Computed values

At the MACE-MPA-0 (machine-learned potential) level, NaCl shows an atomic volume of 23.3 Å³ per atom. Measurements on NaCl (Fm-3m) find a volume of 22.42 Å³/atom (295 K, diffraction).
According to r2SCAN, GeZrTi₂O₈ (#119) (with the lattice vectors of HfZrTi₂O₈) has a calculated band gap of 1.41 eV.
At the r2SCAN level, rock-salt LiI (at 2 GPa) shows a calculated minimum direct band gap of 5.595 eV. When LiI (Fm-3m) at ambient pressure is measured, the band gap is 6.0 eV.
At the EAM (force field) level, WMo (#65) (under biaxial strain of +1.5% in the (010) plane, other dimensions fixed) shows a lowest zone-center optical phonon frequency (negative if imaginary) of 141.3 cm^-1.